We ran vdW-DF-cx on AlAuSSe [Pm] (cell parameters taken from InAlSSe) and found that its N(E) within ~0.2 eV of EF is 0.513 states/eV per atom.

We ran r2SCAN meta-GGA on L12 FePt3 [Pm-3m] (+1.6% biaxial strain in the (001) plane) (remark: not the ground state) and found that its N(E) within ~0.2 eV of EF is 0.712 states/eV per atom, its Fermi velocity averaged over the Fermi surface is 4.286 10⁵ m/s, its spin polarization near the Fermi level is -26.05 %, its largest atomic spin magnetic moment is 3.587 μ_B, its total energy per atom referenced to zero strain is 5.919 meV/atom and its avg. in-plane stress (+ = tension) is 3.997 GPa. As measured, FePt3 (Pm-3m) has an ordered moment of 3.3 μB (for Fe, in the phase with alternating ferromagnetic (110) sheets, on a bulk sample).

When FeNi4 [Immm] is calculated with HSE06 hybrid DFT, the magnetization M is 1.3 μ_B/atom. In the lab, Fe0.2Ni0.8 (alloy, Fm-3m) shows a saturation moment per atom of 1.06 μB (magnetization below 5 K).

When PV [Cmcm] is calculated with RPA@r²SCAN, the E_form is -0.6 eV/atom. In the lab, PV (P63/mmc) shows a formation enthalpy of -255.2 kJ/mol, or -1.322 eV/atom (298 K).

We ran HSE06 hybrid DFT on AsBe3H3Sb2Sr3 [R3] and found that its calculated band-gap energy is 2.1 eV.

We ran HISS on MoNbV4 [I-4m2] and found that its atomic volume is 14 Å^3/atom.

We ran r2SCAN meta-GGA on AlO3Y [P21/m] and found that its E_form is -3.1 eV/atom. As measured, AlO3Y (perovskite, Pnma) has a formation enthalpy of -1813.4 kJ/mol (298 K).

We ran PET-MAD-S 1.6 (machine-learned potential) on Mo4N3 [R-3m] and found that its E_form is -0.2 eV/atom.

We ran HSE06 hybrid DFT on MgHfO3 [R3c] and found that its calculated band-gap energy is 6.9 eV.

When NiPt [Pm-3m] (on the lattice of NiAl) is calculated with HSE06 hybrid DFT (remark: without LO-TO splitting), the highest-frequency Γ mode without LO–TO splitting is 280 cm-1.

When GaPbTi4 [P-6m2] is calculated with HSE06 hybrid DFT, the E_form is -0.2 eV/atom.

We ran HSE06 hybrid DFT on Au3CdSc4 [R-3m] (external pressure of 3 GPa) and found that its atomic volume is 20 Å^3/atom.

We ran AM05 on anatase TiO2 [I41/amd] (+3% shear strain between [100] and [001]) and found that its total energy per atom referenced to zero strain is 1.167 meV/atom and its shearing stress is 1.145 GPa.

When SbSe [P-3m1] is calculated with HSE06+D3(BJ) (remark: without LO-TO splitting), the highest-frequency Γ mode without LO–TO splitting is 213 cm-1.

We ran r2SCAN meta-GGA on Mo2NbTaW4 [P-4m2] and found that its N(E) within ~0.2 eV of EF is 0.394 states/eV per atom.

We ran PET-OMat-S (machine-learned potential) on AgAlHg2Te4 [I-42m] and found that its G_VRH is 14.78 GPa, its Young's modulus (Voigt–Reuss–Hill average) is 39.05 GPa, its C11 is 49.64 GPa, its C12 is 30.76 GPa, its C13 is 30.50 GPa and its C33 is 45.12 GPa.

We ran HSE06 hybrid DFT on Al3As4Ga [P-43m] and found that its calculated minimum direct energy gap is 2.099 eV. In the lab, Ga0.25Al0.75As (alloy, F-43m) shows a smallest direct gap of 2.42 eV (300 K, Schottky barrier photoresponse).

When Mg2Mn5Se2Te5 [R3m] is calculated with r2SCAN meta-GGA (remark: not the ground state), the magnetization M is 1.8 μ_B/atom.

When Mo3NbS2Se6 [P3m1] is calculated with r²SCAN+D3(BJ), the E_form is -0.9 eV/atom.

We ran DFT (PBEsol) on GaN2SZr4 [P-6m2] and found that its E_form is -1.6 eV/atom.

We ran HSE06 hybrid DFT on Hf3OZr [Pm-3m] and found that its N(E) within ~0.2 eV of EF is 0.513 states/eV per atom, its G_VRH is 85.03 GPa, its Young's modulus (Voigt–Reuss–Hill average) is 211.8 GPa, its C11 is 214.8 GPa, its C12 is 100.5 GPa and its C44 is 111.0 GPa.

We ran r2SCAN meta-GGA on AlInPSb [Pmm2] and found that its calculated minimum direct energy gap is 0.613 eV.

We ran r2SCAN meta-GGA on Ca2MnO3 [Immm] and found that its atomic volume is 13 Å^3/atom.

When alpha-OPb is calculated with mTASK, the calculated band-gap energy is 2.5 eV. When OPb (P4/nmm) is measured, the band gap is 1.9 eV (tetragonal alpha-OPb, optical measurement).

We ran HSE06 hybrid DFT on CoRhRu2 [P2/m] and found that its calculated band-gap energy is 0.0 eV.

When AgAuBa4Mg2Sn4 [Imm2] is calculated with r2SCAN meta-GGA (remark: without LO-TO splitting), the highest-frequency Γ mode without LO–TO splitting is 256 cm-1.

We ran RPA@r²SCAN on wurtzite GaSb [P63mc] and found that its E_form is -0.2 eV/atom. In experiments on GaSb (F-43m), the formation enthalpy is -41.8 kJ/mol (298 K).

When InNiRuSc [F-43m] is calculated with r2SCAN meta-GGA, the N(E) within ~0.2 eV of EF is 0.322 states/eV per atom and the Fermi velocity averaged over the Fermi surface is 3.817 10⁵ m/s.

We ran LDA (VWN) on MgGa2GeN4 [I-42m] (-1% uniaxial strain along [001]) and found that its calculated band-gap energy is 2.2 eV.

When SrZrN2 [R-3m] (+1.2% biaxial strain in the (0001) plane) is calculated with HSE06 hybrid DFT, the atomic volume is 15 Å^3/atom.

When α-O2Pb [Pbcn] (+3.6% shear, axes [001] and [100]) is calculated with DFT (PBEsol), the total energy per atom referenced to zero strain is 2.688 meV/atom and the shearing stress is 1.742 GPa.

When SrGeV2O8 [P-3] is calculated with DFT (PBEsol), the atomic volume is 14 Å^3/atom.